DFT results

Compound, Space group, Case, Functional, Remark, Result, measured
(11-20) InRh2Ba surface, R-3m, 4.6 Å slab, PBEsol, -, WF 3.76 eV, -
NbTa2CN2, P3m1, -, r2SCAN, -, DOS near E_F (about ±0.2 eV) 0.400 states/eV per atom, -
Cu3Au-type SnNi3, -, "neutral Sn-site vacancy, 32-atom supercell, Sn-rich conditions", PBEsol, -, formation energy 3.81 eV, -
(101) ZnTi surface, P4/mmm, 4.5 Å slab, LDA, -, WF 4.51 eV, -
(010) PtLa6Se5 surface, C2/m, 12.8 Å slab, r2SCAN, -, surface energy γ 0.86 J/m2, -
L10 NiFe, P4/mmm, "(110) surface, 5.2 Å film", PBEsol, -, average nearest-neighbour interatomic distance 2.446 Å; geometric slab thickness excluding atomic radii 3.482 Å; shortest interatomic distance 2.431 Å, -
AlBaGeF, P4/nmm, "neutral Ba interstitial, 32-atom supercell, elemental reference states", SevenNet-0 (machine-learned potential), -, formation energy 2.56 eV, -
(100) SnPbS2 surface, Pmmn, 6.2 Å slab, vdW-DF-cx, doubtful, WF 4.08 eV, "Sn0.5Pb0.5S (alloy, orthorhombic layered (SnS type), Pnma): work function = 4.2 eV (film, (100) face, UPS)"
Ni2MgP2, I4/mmm, -, LDA, -, DOS near E_F (about ±0.2 eV) 0.419 states/eV per atom, -
cubic perovskite TaKO3, -, "Mg substituting for K, 1 of 8 replaced", PBEsol, doubtful: the cell's symmetry or starting geometry may have kept it from a lower structure, substitution energy 1.34 eV, -
CuLaSTe, P2_1/c, -, PBEsol, -, V/N 22.6 Å3/atom, "volume = 23.46 Å³/atom (153 K, diffraction)"
(11-20) CaKSbI6 surface, P312, 15.7 Å slab, AM05, -, ionization potential (IP) 5.97 eV, -